With r²SCAN+rVV10, we obtain for zinc-blende BN (remark: doubtful: it includes the strain energy of another functional's geometry) an energy relative to the P63/mmc phase of 22.18 meV/atom. Calculations on stannite Cu2CdSnS4 (I-42m) (-2.4% biaxial strain in the (001) plane) with r²SCAN yield a volume of 21 Å³ per atom. With PBE+D3(BJ), we obtain for NaH (Fm-3m) (+2.4% uniaxial strain along [001]) (remark: doubtful) a harmonic average of the effective mass of holes over crystal directions of 1.483 m0. With r²SCAN, we obtain for InGa5Sc2N8 (P-42m) a volume of 13 Å³ per atom. With MACE-MPA-0+D3(BJ) (machine-learned potential), we obtain for SnGeSi2O8 (Cmm2) (+1.2% uniaxial deformation along [100]) a volume of 9 Å³ per atom. With PBE, we obtain for WMoN2 (P3m1) (-2% biaxial strain in the (0001) plane) a volume of 10 Å³ per atom. Calculations on GePbCSn (P-4m2) (-2.4% biaxial strain in the (001) plane, other dimensions held) with PET-OMAD-S (machine-learned potential) yield an E(ε) − E(0) of 12.80 meV/atom and an average in-plane normal stress (+ tensile, − compressive) of -4.002 GPa. Calculations on GaHgTe2 (R-3m) (cell parameters taken from InGaTe2) with RPBE (remark: doubtful) yield a density of electronic states g(E) within roughly 0.2 eV on either side of the Fermi level of 0.217 states/eV per atom. As measured, In0.5Ga0.5N (alloy, wurtzite, P63mc) has a band gap of 1.75 eV (film, 295 K, optical absorption). Calculations on InGaN2 (P3m1) with r²SCAN yield a theoretical Eg of 0.5 eV. With r²SCAN, we obtain for GeSiO4 (Cmmm) (+2% uniaxial deformation along [100]) a theoretical Eg of 3.3 eV. With PET-OMat-S (machine-learned potential), we obtain for MoNb2VSi8 (P4/mmm) a volume of 14 Å³ per atom. Calculations on V3Nb3S8 (Pm) (biaxially strained by -1.2% in the (100) plane) with MACE-MPA-0 (machine-learned potential) yield a volume of 18 Å³ per atom. Calculations on MoWSTe3 (P3m1) (biaxially strained by +1.2% in the (0001) plane) with rev-vdW-DF2 yield a cell length a of 3.481 Å, a c-axis length of 13.54 Å, a crystal density of 8.116 g/cm3, an average nearest-neighbour interatomic distance of 2.644 Å, a shortest Mo–neighbor distance in the first coordination shell of 2.471 Å and a maximum first-shell Mo–neighbour separation r_max of 2.741 Å. With optB88-vdW, we obtain for cotunnite-type ZrO2 (Pnma) (remark: doubtful: it includes the strain energy of another functional's geometry) a ΔE vs. fluorite phase of 21.99 meV/atom. Calculations on GeSiCSn (Pmm2) with PBE yield a volume of 19 Å³ per atom. Calculations on MgCd3Zn4O8 (P3m1) with PBE yield a theoretical Eg of 0.4 eV. Calculations on GaIn2AlN2As2 (P2) (+0.8% uniaxial deformation along [010]) with PBE yield a density of electronic states g(E) within roughly 0.2 eV on either side of the Fermi level of 0.164 states/eV per atom, an E(ε) − E(0) of 0.230 meV/atom and a tension-positive uniaxial stress of 0.428 GPa. With HSE06, we obtain for Sr2LiRbCl6 (P4/mmm) (external pressure of 3 GPa) a theoretical minimum direct band gap of 5.553 eV. Calculations on SnPdNiIn (P3m1) (cell parameters taken from AgNiPdSn) with r²SCAN yield a density of electronic states g(E) within roughly 0.2 eV on either side of the Fermi level of 0.550 states/eV per atom and an average vF of 5.030 10⁵ m/s. Experiment gives unstrained HfSe2 (1T, P-3m1) a smallest direct gap of 2.02 eV (reflectivity). With B3PW91, we obtain for 1T-HfSe2 (P-3m1) (strained +1.5% in shear between [11-20] and [0001]) a theoretical minimum direct band gap of 2.559 eV. Experimentally, InP (F-43m) has a volume of 25.41 Å³/atom (diffraction). Calculations on wurtzite InP with PBE yield a volume of 26 Å³ per atom. In the lab, Ti (P63/mmc) shows a volume of 17.66 Å³/atom (diffraction). Calculations on alpha-Ti (P63/mmc) with SevenNet-0 (machine-learned potential) yield a volume of 17 Å³ per atom. Calculations on Ni3Pd3Na2Ge4 (P6/mmm) (+0.5% uniaxial deformation along [0001]) with PBE yield a cell length a of 5.547 Å, a c-axis length of 7.557 Å, a crystal density of 6.860 g/cm3, an average nearest-neighbour interatomic distance of 2.570 Å, a shortest Ge–neighbor distance in the first coordination shell of 2.393 Å and a maximum first-shell Ge–neighbour separation r_max of 2.563 Å. Calculations on NiFeMn (Imm2) (biaxially strained by -1.2% in the (001) plane) with vdW-DF-cx (remark: doubtful) yield a theoretical Eg of 0.0 eV. Calculations on MoWNbC3 (P3m1) with PBE yield a volume of 11 Å³ per atom. Calculations on Ge3Si (C2/m) with PBE yield a wavenumber of the lowest-lying optical phonon at the Brillouin zone centre (negative if imaginary) of 62.94 cm-1. With LDA, we obtain for TaRuSr2O6 (P4/mmm) (+1.5% uniaxial deformation along [110]) a magnetic moment of 0.1 μ_B/atom. Calculations on VK7Sb4 (Pmn2_1) with PBE yield a volume of 39 Å³ per atom. With PBE, we obtain for CuNi (Pm-3m) (remark: doubtful: it includes the strain energy of another functional's geometry) a total energy with respect to the CuPt structure type of 74.98 meV/atom. Calculations on Co9Fe (Amm2) (-2% uniaxial deformation along [010]) with EAM (force field) yield a volume of 11 Å³ per atom. With PBE, we obtain for Fe7Ni (Im-3m) a volume of 12 Å³ per atom. Calculations on Al3PAs2 (Cc) with GFN1-xTB (tight binding) yield a VRH shear modulus G of 31.84 GPa, a Young's modulus (Voigt–Reuss–Hill average) of 82.69 GPa, a highest zone-center phonon frequency of the computed cell of 406.6 cm-1, a configurational energy (Imm2 ordering taken as zero) of -0.322 meV/atom, a ν_VRH of 0.298 and a Vickers hardness predicted by an empirical model of 4.808 GPa.